- α-VIr (Cmmm, No. 65): SCAN magnetization M 0.00 μB per atom
- Nb: rVV10 magnetization M 0.00 μB per atom
- gamma-TiAl: r²SCAN0 (remark: in its own antiferromagnetic order) magnetization M 0.00 μB per atom
- chalcopyrite MnGeAs2: AM05 (remark: in its own antiferromagnetic order) magnetization M 0.00 μB per atom
- CoSb2O6 (P42/mnm): r²SCANh (remark: in its own antiferromagnetic order) magnetization M 0.00 μB per atom
- VMoO5 (P4/n, No. 85): BLYP (remark: in its own antiferromagnetic order) magnetization M 0.00 μB per atom
- C15 ZrCo2: HSE06+D3 (remark: in its own antiferromagnetic order) magnetization M 0.00 μB per atom
- 1T-NiTe2 (P-3m1, No. 164): DFT-r2SCAN magnetization M 0.00 μB per atom
- full-Heusler Pd2MnSn: AM05 magnetization M 1.02 μB per atom; vs experiment: saturation moment per atom 1.058 μB (saturation magnetisation)
- K3Cr2P3S12 (P21/c): r²SCAN0 (remark: it relaxed far from the starting structure; in its own antiferromagnetic order) magnetization M 0.00 μB per atom
- CePt (Cmcm, No. 63): DFT-r2SCAN magnetization M 0.54 μB per atom
- cubic UO2: HSEsol (remark: in its own antiferromagnetic order) magnetization M 0.00 μB per atom
- NiO (Fm-3m): PBE0 (remark: in its own antiferromagnetic order) magnetization M 0.00 μB per atom
- mullite-type Bi2Fe4O9: RPBE (remark: in its own antiferromagnetic order) magnetization M 0.00 μB per atom
- GdCd4O(BO3)3 (Cm, No. 8): revPBE+D3 (remark: in its own antiferromagnetic order) magnetization M 0.00 μB per atom
- chalcopyrite CuFeS2: DFT-PBE (remark: in its own antiferromagnetic order) magnetization M 0.00 μB per atom
- α-Gd: r²SCAN+D4 magnetization M 7.93 μB per atom; vs experiment: saturation moment per atom 7.5 μB (printed per Gd atom)
- Co2MnSn (Fm-3m): rVV10 magnetization M 1.25 μB per atom; vs experiment: saturation moment per atom 1.225 μB (polycrystal, 4.2 K, magnetisation at 70 kOe)
- Zr5Ge3 (P63/mcm): r²SCAN+rVV10 magnetization M 0.00 μB per atom
- half-Heusler MnIrSn: revPBE+D3 (remark: in its own antiferromagnetic order) magnetization M 0.00 μB per atom
- YbAs (Fm-3m): RPBE magnetization M 0.00 μB per atom
- rock-salt EuS (Fm-3m, No. 225): AM05 magnetization M 3.47 μB per atom; vs experiment: saturation moment per atom 3.44 μB (NaCl type, 0 K)
- CsCl-type LuIr: vdW-DF-cx magnetization M 0.00 μB per atom
- alpha-MnSO4: vdW-DF2 (remark: in its own antiferromagnetic order) magnetization M 0.00 μB per atom
- B2 RuGa: vdW-DF-cx magnetization M 0.00 μB per atom
- dwornikite (NiSO4·H2O): rev-vdW-DF2 (remark: in its own antiferromagnetic order) magnetization M 0.00 μB per atom
- B2 ScIr: r²SCAN+rVV10 magnetization M 0.00 μB per atom
- spinel NiCr2O4 (Fd-3m, No. 227): BEEF-vdW magnetization M 0.57 μB per atom; vs experiment: saturation moment per atom 0.0471 μB (spinel, 4 K)
- TaMn2 Laves phase: DFT-PBE (remark: in its own antiferromagnetic order) magnetization M 0.00 μB per atom
- CoGa3 (P4_2/mnm, No. 136): r²SCANh magnetization M 0.00 μB per atom
- Zr3Al (Pm-3m, No. 221): revPBE+D3 magnetization M 0.00 μB per atom
- Cu2CoSnS4 (I-42m): PBE0 (remark: in its own antiferromagnetic order) magnetization M 0.00 μB per atom